Computed values

* cubic V3P (Pm-3n), neutral Va_V, 32-atom cell, V-rich: HSE06 (remark: doubtful: it includes the strain energy of another functional's geometry) formation energy E_f 2.94 eV
* L12 TiCo3: r²SCAN (remark: doubtful) average volume per atom 11.5 A^3/atom [observed: volume = 11.80 Å³/atom (diffraction)]
* IrCuAl2 (Fm-3m), neutral Cu-on-Al antisite, 32-atom cell, from the pure elements: PBEsol formation energy E_f 0.89 eV
* WMoRu6 (P-3m1), neutral Mo-on-W antisite, 48-atom cell: PBEsol density of states within about 0.4 eV of the Fermi energy 0.983 states/eV per atom